| compound | symmetry | case | theory | calculated band-gap energy [eV] | experimental value |
|---|---|---|---|---|---|
| ReS2Se2W | P3m1 | - | GGA-PBEsol | 0.00 | - |
| BrPWZr | Pmm2 | - | GGA-PBE | 0.00 | - |
| SeTeZr | - | 2D sheet, -1% in-plane uniaxial strain perpendicular to the shortest lattice vector | DFT-LDA | 0.00 | - |
| SnO2 | C2221 | - | GGA-PBE | 2.23 | SnO2 (phase not stated): band gap = 3.5 eV (before swift heavy ion irradiation) |
| AlCdInO4 | Imma | (001) in-plane biaxial strain of -1.2% | GGA-PBE | 1.45 | - |
| Br3Fe | R-3 | (0001) in-plane biaxial strain of -2.4% | HSE03 | 2.07 | - |
| Co2ZrSnH6 | Amm2 | spins ferromagnetic | DFT-LDA | 0.00 | - |
| BiLiSeTe | Pmn2_1 | - | PBE0@PBE | 1.81 | - |
| LaFeO3 | Pm-3m | at 20 GPa | GGA-PBEsol | 0.00 | - |
| LaLuO3 | P-3m1 | - | RPBE | 3.15 | LaLuO3 (Pnma): optical gap = 5.6 eV (at an unstated temperature, on a single crystal) |
| SeTeW | - | 2D sheet | HSE06 hybrid DFT | 1.89 | - |
| PbSeTe2Zn2 | Cm | - | HSE06@PBE | 0.95 | - |